formula	symmetry	theory	calculated bandgap [eV]	experiment
magnesium metaborate (MgB2O4)	C2/c	HSE06	8.75	-
LaCo4Ni	P-6m2	r²SCAN	0.00	-
Sr5Si2P	I4/mcm	r²SCAN+rVV10	0.00	-
PbIn2O5	Cmcm	HSE06	1.57	-
Sr3AsN	Pm-3m	HSE06	1.22	-
Na2NiH4	I4/mmm	PBEsol	0.00	-
barium orthogermanate (Ba2GeO4)	Pna2_1	DD-r²SCANH with spin-orbit coupling	7.35	-
MgZn3O4	Pm-3m	DD-RSH-CAM with spin-orbit coupling	4.39	Mg0.25Zn0.75O (alloy, wurtzite, P63mc): band gap = 3.8 eV (film, 300 K, optical absorption)
K2NaGaP2	Ibam	r²SCAN+rVV10	1.82	-
MgHf3	Pm-3m	HSE06	0.00	-
FeSbTe	P21/c	r²SCAN+rVV10	0.46	-
Mg4ZnO5	R-3m	HSE06	5.31	-